SevenNet-l3i5 (machine-learned potential) gives AlGa2P3 [I-4m2] (+2% biaxial strain in the (001) plane) an E(ε) − E(0) of 5.474 meV atom⁻¹ and a mean biaxial stress (tension positive) of 2.086 GPa.

LDA predicts that GeSc4Te7 [P-3m1] has a lowest optical-branch frequency at the BZ center (negative for an imaginary mode) of 17.18 cm^-1.

PBE+D3(BJ) gives Ga4TeSe3 [P3m1] (-2.25% uniaxial strain along [1-100], other dimensions held) a calculated E_g of 0.4 eV.

PBEsol predicts that NbScO4 [P-4m2] (remark: doubtful) has a m_e* of 0.60 m0.

PET-OMat-S (machine-learned potential) predicts that HgS [Cmc2_1] has a mean atomic volume of 27 Å^3/atom. In the lab, HgS (F-43m) shows a volume of 25.05 Å³/atom (diffraction).

r2SCAN gives Al2GaAs3 [P3m1] (-1% biaxial strain in the (11-20) plane) a mean atomic volume of 23 Å^3/atom.

TPSS gives CoIr2Ru [C2/m] (+1.6% biaxial strain in the (001) plane) a calculated E_g of 0.0 eV.

PBE gives a 2D sheet of Sb4Se3Te3 (+2.25% uniaxial strain along a shortest lattice vector, other dimensions held) a calculated E_g of 0.4 eV.

HSE06 gives a 2D sheet of Bi3SbTe6 a calculated E_g of 1.3 eV.

LAK predicts that AlFeBi2O6 [R3] (remark: not the ground state; doubtful: it includes the strain energy of another functional's geometry) has a ΔH_f of -1.9 eV per atom.

r2SCAN+rVV10 predicts that zinc blende TaC has a mean atomic volume of 14 Å^3/atom. As measured, TaC (Fm-3m) has a volume of 11.04 Å³/atom (diffraction).

PBEsol predicts that MnMgGe2N4 [Cm] has a mean atomic volume of 13 Å^3/atom.

PBE predicts that NbTaNa6O16 [C2] has a mean bond length between the Na site and its 4 nearest neighbours of 2.392 Å.

PET-OMAD-S (machine-learned potential) predicts that GaIn3SbAs3 [Pm] has a G_VRH of 23.46 GPa, an E_VRH of 60.89 GPa, a ν_H of 0.298, a Vickers hardness H_V from an empirical formula of 3.542 GPa, a v_L (polycrystal) of 3.822 km s⁻¹ and an aggregate shear-wave velocity V_S of 2.050 km s⁻¹.

PBEsol gives CuAl3 [I4/mmm] a calculated E_g of 0.0 eV.

PW91 predicts that SrCs2SiO4 [P-3m1] has a N(E) within ~0.2 eV of E_F of 0.531 states/eV per atom.

SevenNet-l3i5 (machine-learned potential) predicts that NiTiHfSi2 [I-4m2] has a G_VRH of 30.31 GPa, an E_VRH of 84.73 GPa, a stiffness matrix element C11 of 156.3 GPa, a stiffness matrix element C12 of 151.0 GPa, a stiffness matrix element C13 of 96.22 GPa and a stiffness matrix element C33 of 246.4 GPa.

PET-MAD-S 1.6+D3(BJ) (machine-learned potential) gives TiO2 [P6_222] (+3% shear strain between [1-100] and [11-20]) an E(ε) − E(0) of 0.913 meV atom⁻¹ and a stress in shear of 0.502 GPa.

PBE predicts that CdNiCs6O2 [P-6m2] (-1.5% biaxial strain in the (10-10) plane, other dimensions held) (remark: doubtful) has an E(ε) − E(0) of 1.240 meV atom⁻¹.

PET-OMat-S+D3(BJ) (machine-learned potential) gives SbSeS [C2/m] a mean atomic volume of 24 Å^3/atom.

GFN1-xTB (tight binding) gives cubic AlAs (-1% biaxial strain in the (001) plane) an E(ε) − E(0) of 1.125 meV atom⁻¹ and a mean biaxial stress (tension positive) of -0.837 GPa.

PBEsol predicts that ZrNi4Sn [F-43m] has a mean atomic volume of 13 Å^3/atom.

PET-OMat-S (machine-learned potential) predicts that Cu3AsS4 [Pmn2_1] (+1.5% biaxial strain in the (001) plane, other dimensions held) has an E(ε) − E(0) of 4.589 meV atom⁻¹ and a mean biaxial stress (tension positive) of 2.544 GPa.

PBEsol gives a 2D sheet of GaInS2 (remark: doubtful) an E_vac − E_CBM of 4.2 eV.